Q: What does HSE06 hybrid DFT give for a neutral Sb_{S} center (2-fold site) in AuSbS₂ [P-1] (32 atoms per supercell)?
A: The calculated max. energy gap near EF is 0.403 eV and the calculated electronic gap between occupied and empty levels is 0.000 eV.

Q: What does HSE06 hybrid DFT give for a 2D sheet of Hf₄ZrS₈Te₂?
A: The calculated max. energy gap near EF is 0.687 eV and the calculated electronic gap between occupied and empty levels is 0.687 eV.

Q: What does DD-RSH-CAM give for P substituting for O (site 2 of 4) in LaVO4 [P21/c] (1 in 16)?
A: The calculated max. energy gap near EF is 3.446 eV, the calculated electronic gap between occupied and empty levels is 3.446 eV, the net magnetic moment of the simulation cell (spin only) is 1 μ_B and the largest single-site spin moment (m_max) is 0.763 μ_B.
Experiment gives LaVO4 (P21/c) an optical gap of 3.4 eV (roughly, from a Tauc plot that assumes an indirect gap, at room temperature, by diffuse reflectance, on a polycrystal).

Q: What does HSE06 hybrid DFT give for P substituting for S in a sheet of NbS2H (1 in 18)?
A: The calculated max. energy gap near EF is 1.853 eV, the calculated electronic gap between occupied and empty levels is 0.990 eV, the net magnetic moment of the simulation cell (spin only) is 1 μ_B and the largest single-site spin moment (m_max) is 0.310 μ_B.

Task: estimate the HSE06 hybrid DFT result for SrSnO3 [Imma].
Answer: calculated max. energy gap near EF 3.532 eV and calculated electronic gap between occupied and empty levels 3.532 eV
As measured, SrSnO3 (Pnma) has a band gap of 4.0 eV (approximate value).

Q: What does HSE06 hybrid DFT give for I substituting for Se (6-fold site) in CsGaSe2 [C2] (1 in 16)?
A: The calculated max. energy gap near EF is 1.581 eV, the calculated electronic gap between occupied and empty levels is 1.121 eV, the net magnetic moment of the simulation cell (spin only) is 1 μ_B and the largest single-site spin moment (m_max) is 0.255 μ_B.

Q: What does BEEF-vdW give for periclase (magnesium oxide)?
A: The calculated max. energy gap near EF is 5.042 eV and the calculated electronic gap between occupied and empty levels is 5.042 eV.
As measured, MgO (Fm-3m) has a band gap of 8.0 eV (rock-salt, approximate value).

Q: What does DD-r2SCANH give for Al₄N₃P [Pm]?
A: The calculated max. energy gap near EF is 1.981 eV and the calculated electronic gap between occupied and empty levels is 1.981 eV.